Task: estimate the r2SCAN result for Cu1 Lu1 O2 [R-3m].
Answer: shear modulus 40 GPa and Young's modulus 110 GPa

Q: What does HSE06 give for La3 Mg2 O9 Ta1 [P21/c]?
A: The calculated least direct gap is 5.34 eV.

Task: estimate the linear response in PBEsol result for Ge2 Mo1 V5 [P-4m2].
Answer: electron-phonon coupling λ 1.18

Task: estimate the r2SCAN result for Be5 Cu2 Ni5 Zn2 [P4/mmm].
Answer: phonon-limited resistivity at 300 K along the best direction in r2SCAN 5.86 μΩ cm, ratio of the highest to the lowest resistivity by direction in r2SCAN 1.23, phonon-limited resistivity at 77 K by Ziman's formula 0.68 μΩ cm, rise of the phonon-limited resistivity with temperature at 300 K in r2SCAN 0.412 % per K, Drude lifetime of the electrons at 300 K in r2SCAN 24.1 fs and plasma energy in r2SCAN 5.70 eV

Task: estimate the r2SCAN+rVV10 result for In1 S3 Zr1 [P-31m].
Answer: net moment 0.00 μB per atom

Q: What does r2SCAN give for Al1 Na1 Ni2 O6 [C2/m]?
A: The net moment is 0.00 μB per atom.

Q: What does r2SCAN give for BaMnAsF [P4/nmm]?
A: The largest atomic moment is 4.02 μB, the magnetisation is 0.00 T and the lead of parallel spins over the best other order is -422 meV per magnetic atom.
Experiment gives it an ordered moment of 3.65 μB (tetragonal ZrCuSiAs-type, for Mn, 4 K, neutron powder diffraction).

Task: estimate the PBEsol result for A15 Ta3Sn.
Answer: shear modulus 35 GPa and Young's modulus 98 GPa

Task: estimate the r2SCAN result for O8 Pd3 Ti1 [Pm].
Answer: density 5.91 g/cm³, energy above competing phases 31 meV/atom and cohesive energy 4.45 eV/atom

Q: What does r2SCAN+rVV10, without spin-orbit coupling, averaged at 300 K, over all directions give for TlYTe4 [P4/nbm]?
A: The mean hole mass is 0.37 mₑ.

Q: What does r2SCAN give for DyAlO3 (dysprosium orthoaluminate) [Pnma] (remark: 4f moments left out)?
A: The net moment is 0.00 μB per atom.

Task: estimate the HSE06 result for Li2BaSnS4 [I-42m].
Answer: calculated band gap 3.58 eV
When it is measured, the band gap is 3.07 eV (tetragonal).

Task: estimate the r2SCAN result for Ba2 K1 O12 Sr1 Ta2 Ti2 [P63/mmc].
Answer: bulk modulus 162 GPa

Task: estimate the AMSET without the carriers' screening of phonons (r2SCAN's bands fitted to HSE06's, with spin-orbit coupling) result for S2 Sc2 Se3 Te2 Y2 [P-1] (temperature: 600, bands: hse06, carriers: holes, doping: 19).
Answer: mobility of holes at 600 K by AMSET 142 cm²/(V s), mobility of holes at 600 K by AMSET along the second-best axis 4 cm²/(V s), share of polar phonons in the pure crystal's scattering of holes at 600 K 59 %, rate at which polar phonons scatter holes in the pure crystal at 600 K 71.4 per ps, mobility with 10¹⁹ holes per cm³ at 600 K by AMSET 123 cm²/(V s) and conductivity with 10¹⁹ holes per cm³ at 600 K by AMSET 198 S/cm

Q: What does r2SCAN give for As2 Cd3 Ga2 S1 Se2 [Imm2]?
A: The net moment is 0.00 μB per atom.

Q: What does r2SCAN+rVV10 give for Bi2 Cl1 O4 Y1 [P4/mmm]?
A: The net moment is 0.00 μB per atom.